Computed values

r2SCAN predicts that V2MoN3 (P-62m, hexagonal) has a ρ of 7.36 g/cm3, a signed distance to the hull of all other phases (positive above) of 22 meV/atom, a crystal binding energy relative to isolated atoms of 5.96 eV atom⁻¹ and a density of states at the Fermi level of 0.41 per eV per atom.

r2SCAN gives the (100) surface of Tl2LuSc5Te10 (C2/m) an ionisation energy of 5.10 eV.

Boltzmann equation in r2SCAN+rVV10 gives KBeP (Pnma, orthorhombic) (temperature: 300) a r2SCAN BTE lattice thermal conductivity at 300 K, averaged over x, y and z of 4.04 W m-1 K-1, a smallest principal value of the lattice thermal conductivity tensor at 300 K from r²SCAN with van der Waals interactions of 1.35 W m-1 K-1, a ratio of the largest to the smallest principal lattice thermal conductivity at 300 K in r2SCAN with van der Waals interactions of 6.9, an average frequency-normalised phonon broadening at 300 K from r2SCAN including dispersion interactions of 2.1 % and a wave-like tunneling fraction of the lattice thermal conductivity at 300 K from the Boltzmann transport equation with r2SCAN of 5.00 %.

r2SCAN gives Ca2TaNbO4F2 (Pma2, orthorhombic) a formation energy per atom of -3.31 eV atom⁻¹.

r2SCAN predicts that KLiCrO4 (Cc, monoclinic) has a mean atomic volume of 15.4 Å^3/atom. Experimentally, KLiCrO4 (Pna21) has a volume of 15.01 Å³/atom (diffraction).

r2SCAN+rVV10 predicts that Li4Pd2GeTe (P-4m2, tetragonal) has a bandwidth of hyperbolic dispersion of 0.00 eV, a C* value in CIELAB colour space of 5, a L* of 65, a CIE a* of 2, a b* color value (+ yellow, − blue) of 4 and a lowest plasma energy ħω_p over all polarisations of 3.47 eV.

r2SCAN+rVV10 predicts that Li3VS4 (P-43m) has a total magnetic moment per atom of 0.00 Bohr magnetons per atom.

r2SCAN gives the (1 0 1) surface of ZnGeN2 (zinc germanium nitride) (Pca21, orthorhombic) (remark: may be polar) a surface energy per unit area of 2.28 J m-2.

r2SCAN+rVV10 with independent particles and HSE06's gap, at long wavelengths predicts that K2Cu2SeS (P-6m2, hexagonal) has a Δn(ω→0) in the IPA of 0.463 and a n(0) (IPA) of 2.34.

Boltzmann equation in r2SCAN, with Ir's mass set to 102.9 predicts that IrBO3 (R-3c, rhombohedral) (temperature: 300, mass of: Ir, mass: 102.9) has an off-diagonal share of the phonon thermal conductivity at 300 K from r2SCAN Boltzmann transport with one atomic species assigned a different mass of 0.56 %, a r2SCAN BTE 4ph share of heat-carrying phonon scattering at T = 300 K with mass substitution on one element of 2.8 %, a mean free path Λ50 at which the normalized cumulative κ_lat reaches 0.5 (r²SCAN BTE, one element's mass modified, T = 300 K) of 142.7 nm, an a-axis lattice thermal conductivity κ_lat at 300 K with mass substitution on one element (r2SCAN, phonon BTE) of 66.12 W m-1 K-1, a r2SCAN lattice thermal conductivity κ_lat in the b direction at 300 K from the Boltzmann transport equation with one element's mass altered of 66.12 W m-1 K-1 and a r²SCAN Boltzmann transport lattice thermal conductivity κ_lat along c at 300 K with an artificial mass for one element of 59.81 W m-1 K-1.

r2SCAN predicts that InAlO2 (Fd-3m, cubic) has a ρ of 4.54 g/cm3, a signed distance to the hull of all other phases (positive above) of 301 meV/atom and a crystal binding energy relative to isolated atoms of 5.07 eV atom⁻¹.

TASK predicts that AsSe (arsenic monoselenide) (P21/c, monoclinic) has a calculated difference between the minimum direct gap and the fundamental gap with the TASK functional of 0.35 eV.